First-principles data

tetragonal Rb$_2$NaNbOF$_5$ (I4mm, No. 107), Cl$_{\mathrm{F}}$ (4-fold site), 1/20 substitution by vdW-DF (remark: doubtful: the average over energy may be far from the value at the Fermi level itself, and can even change the other way) => DOS near E$_F$ (about ±0.4 eV) 0.283 states/eV per atom
beta-CoGa by mBEEF => DOS near E$_F$ (about ±0.4 eV) 0.578 states/eV per atom
tetragonal LaCuZnGa$_2$ (I$\bar{4}$m2, No. 119) by r2SCAN => DOS near E$_F$ (about ±0.4 eV) 0.402 states/eV per atom
tetragonal As2 Hf1 La2 O2 Ru1 (No. 115) by optB88-vdW => DOS near E$_F$ (about ±0.4 eV) 0.277 states/eV per atom
Y4GaTeSe2 (P2/m), neutral Te vacancy, 32-atom cell by PBEsol => DOS near E$_F$ (about ±0.4 eV) 0.432 states/eV per atom
orthorhombic SrMg$_4$Ga$_2$ (Cmmm, No. 65), neutral V$_{\mathrm{Sr}}$, 42 atoms per supercell by r2SCAN => DOS near E$_F$ (about ±0.4 eV) 0.426 states/eV per atom
cubic MgRhPdZn (F$\bar{4}$3m, No. 216), In$_{\mathrm{Mg}}$, 1/8 substitution by HSE06 (remark: doubtful) => DOS near E$_F$ (about ±0.4 eV) 0.177 states/eV per atom
cubic Ti$_4$P$_3$ (I$\bar{4}$3d, No. 220), neutral V$_{\mathrm{P}}$, 28 atoms per supercell by PBEsol => DOS near E$_F$ (about ±0.4 eV) 0.634 states/eV per atom
SrHf2N3 (C2/m), F substituting for N (4-fold site), 1 in 15 by SG4 => DOS near E$_F$ (about ±0.4 eV) 0.262 states/eV per atom
NbMoC2 (P-62m) by HSE06 => DOS near E$_F$ (about ±0.4 eV) 0.461 states/eV per atom, Hill-averaged shear modulus G$_H$ 165.6 GPa, aggregate Young's modulus Y (VRH) 427.1 GPa, ω$_{max}$(Γ) of the simulation cell 736.8 cm-1, E$_{mix}$ (ref. MoC and NbC, both P$\bar{6}$m2) 21.75 meV per atom, Voigt-Reuss-Hill Poisson ratio ν$_{VRH}$ 0.289
trigonal ZnC (P$\bar{3}$m1, No. 164), neutral V$_{\mathrm{Zn}}$, 36 atoms per supercell by LDA => DOS near E$_F$ (about ±0.4 eV) 0.169 states/eV per atom
Sc4PtAu3 (Pmmm), neutral Pt vacancy, 32-atom cell by SOGGA => DOS near E$_F$ (about ±0.4 eV) 0.799 states/eV per atom
tetragonal MnNi$_5$P (P4/mmm, No. 123) by LDA => DOS near E$_F$ (about ±0.4 eV) 0.625 states/eV per atom, spin polarization near the Fermi level 38.28 %, largest on-site spin moment 3.228 Bohr magnetons
trigonal Mg$_3$Y$_3$Zn$_2$Al (P31m, No. 157) by LDA => DOS near E$_F$ (about ±0.4 eV) 0.691 states/eV per atom
hexagonal Hf$_4$GePN$_2$ (P$\bar{6}$m2, No. 187), neutral V$_{\mathrm{P}}$, 32 atoms per supercell by LDA => DOS near E$_F$ (about ±0.4 eV) 0.412 states/eV per atom
cubic Mg$_2$Pt$_6$B (Fm$\bar{3}$m, No. 225), Ca$_{\mathrm{Mg}}$, 1/8 substitution by r2SCAN => DOS near E$_F$ (about ±0.4 eV) 0.465 states/eV per atom
FeCu4S4 (I-42m) by r2SCAN => DOS near E$_F$ (about ±0.4 eV) 0.356 states/eV per atom, spin polarization near the Fermi level 60.96 %, largest on-site spin moment 3.262 Bohr magnetons
NbMo7 (R-3m), neutral Nb-on-Mo antisite (site 1 of 3), 32-atom cell by r2SCAN => DOS near E$_F$ (about ±0.4 eV) 0.492 states/eV per atom
tetragonal ScCo$_2$Sn (P4/mmm, No. 123) by LDA => DOS near E$_F$ (about ±0.4 eV) 0.697 states/eV per atom, spin polarization near the Fermi level 1.59 %, largest on-site spin moment 0.414 Bohr magnetons [experiment: ScCo2Sn (Fm-3m): ordered moment 0.55 μB (for Co, magnetization at 5 K)]
YZr2N3 (I4/mmm), C substituting for N (next to 1 Y and 5 Zr), 1 in 15 by PBEsol => DOS near E$_F$ (about ±0.4 eV) 0.245 states/eV per atom
Sc2AsSb (P4/mmm), Se substituting for As, 1 in 8 by PBEsol => DOS near E$_F$ (about ±0.4 eV) 0.204 states/eV per atom
Sc2GeS (R-3m), Cl substituting for S, 1 in 7 by r2SCAN => DOS near E$_F$ (about ±0.4 eV) 0.224 states/eV per atom
trigonal TaPt$_2$S$_2$Se$_4$ (P3m1, No. 156), neutral Ta$_{\mathrm{Pt}}$ (next to 3 S and 3 Se), 36 atoms per supercell by r2SCAN+rVV10 => DOS near E$_F$ (about ±0.4 eV) 0.363 states/eV per atom
Pd2Au (I4/mmm), neutral B interstitial, 27-atom cell by r2SCAN => DOS near E$_F$ (about ±0.4 eV) 0.900 states/eV per atom
monoclinic Mg$_2$Y$_2$Cu (C2/c, No. 15), neutral Cu$_{\mathrm{Y}}$, 30 atoms per supercell by r2SCAN => DOS near E$_F$ (about ±0.4 eV) 0.769 states/eV per atom
tetragonal TiMoAl$_4$ (I$\bar{4}$m2, No. 119), neutral V$_{\mathrm{Al}}$ (next to 8 Al and 4 Mo), 48 atoms per supercell by SG4 => DOS near E$_F$ (about ±0.4 eV) 0.633 states/eV per atom
trigonal Sr$_3$Fe$_2$SnO$_9$ (P$\bar{3}$, No. 147), neutral V$_{\mathrm{Sr}}$ (site 2 of 2), 45 atoms per supercell by N12 => DOS near E$_F$ (about ±0.4 eV) 0.349 states/eV per atom, spin polarization near the Fermi level -32.25 %, net spin magnetisation per cell 19.7 Bohr magnetons, largest on-site spin moment 2.889 Bohr magnetons
rhombohedral Ti$_2$PdCu$_2$Zn$_2$ (R$\bar{3}$m, No. 166) by SOGGA => DOS near E$_F$ (about ±0.4 eV) 0.600 states/eV per atom, spin polarization near the Fermi level 0.65 %, largest on-site spin moment 0.434 Bohr magnetons
tetragonal Pt$_5$InBi (P4/mmm, No. 123), Cd$_{\mathrm{Bi}}$, 1/4 substitution by MS-B86bl => DOS near E$_F$ (about ±0.4 eV) 0.489 states/eV per atom
tetragonal ScRuGa$_5$ (P4/mmm, No. 123) by r2SCAN+D3(BJ) => DOS near E$_F$ (about ±0.4 eV) 0.343 states/eV per atom
Mg4Rh7As6 (Im-3m), Zn substituting for Mg, 1 in 8 by AM05 => DOS near E$_F$ (about ±0.4 eV) 0.358 states/eV per atom
rock-salt ZrC (Fm-3m), F substituting for C, 1 in 16 by r2SCAN+SOC => DOS near E$_F$ (about ±0.4 eV) 0.200 states/eV per atom